AgMoO6Sr2 (C2/m, #12) by DFT (PBEsol) -> average volume per atom 13 Å^3/atom
V2Re2S3Te5 (P3m1) by rVV10 -> average volume per atom 23 Å^3/atom
C20H14S2 (P2_1/c, #14) by r2SCAN+D3(BJ) -> average volume per atom 10 Å^3/atom [lab value: volume = 10.11 Å³/atom (93 K, diffraction)]
H6Li2Pt (Fm-3m, #225) by DFT (PBEsol) -> average volume per atom 8 Å^3/atom
CoPt7 (Fm-3m, #225), -1% (001) biaxial strain by SevenNet-0 (machine-learned potential) -> average volume per atom 15 Å^3/atom
CdHg7S5Se3 (P3m1, #156) by SevenNet-0 (machine-learned potential) -> average volume per atom 28 Å^3/atom
CrPt3Si4Y2 (P-4m2, #115) by SevenNet-l3i5 (machine-learned potential) -> average volume per atom 17 Å^3/atom
CuNb (P4/mmm, #123) by MACE-MPA-0 (machine-learned potential) -> average volume per atom 15 Å^3/atom
HgS2Te3Zn4 (R3m, #160), -1% (0001) biaxial strain by DFT (PBEsol) -> average volume per atom 25 Å^3/atom
AgGe2Te3 (C2/c, #15) by r2SCAN meta-GGA -> average volume per atom 26 Å^3/atom
Sc4IrAg2Zn (R-3m) by r2SCAN meta-GGA -> average volume per atom 19 Å^3/atom
La6As2SbBi3 (C2/m), -1% biaxial strain in the (010) plane by PET-MAD-S 1.6 (machine-learned potential) -> average volume per atom 33 Å^3/atom
Fe2Ga2Hf2IrRh (P-4m2, #115) by DFT (PBEsol) -> average volume per atom 14 Å^3/atom
Mn3TaZr2 (P4/mmm, #123), -0.8% [001] uniaxial strain by optPBE-vdW -> average volume per atom 16 Å^3/atom
NiRhRu4Ta2 (P4/mmm, #123) by DFT (PBEsol) -> average volume per atom 14 Å^3/atom
Ag2PRbS4 (I-42m, #121) by optB88-vdW -> average volume per atom 24 Å^3/atom
NiTi7 (I4/mmm, #139) by BEEF-vdW -> average volume per atom 16 Å^3/atom
InS (P6_3/mmc, #194), 8 GPa by PET-OMAD-S+D3(BJ) (machine-learned potential) -> average volume per atom 22 Å^3/atom [lab value: InS (Pnnm) at ambient pressure: volume = 23.29 Å³/atom (diffraction)]
Ag2CdS3SiTe (Cm, #8), +2.4% (001) biaxial strain by HSE06 hybrid DFT -> average volume per atom 25 Å^3/atom
AlAsS2 (P2/c, #13), 3 GPa by DFT (PBEsol) -> average volume per atom 18 Å^3/atom
La2MgO6Si (R-3, #148), -1.2% (0001) biaxial strain by HSE06 hybrid DFT -> average volume per atom 11 Å^3/atom
C5Si4W (R3m, #160) by PET-OMAD-S (machine-learned potential) -> average volume per atom 11 Å^3/atom
Sr2Zn2As3 (C2/m), -1.2% biaxial strain in the (001) plane by PET-OMAD-S (machine-learned potential) -> average volume per atom 23 Å^3/atom [lab value: unstrained Sr2Zn2As3 (C2/m): volume = 23.86 Å³/atom (173 K, diffraction)]
Fe3W (P4/mmm, #123) by BEEF-vdW -> average volume per atom 13 Å^3/atom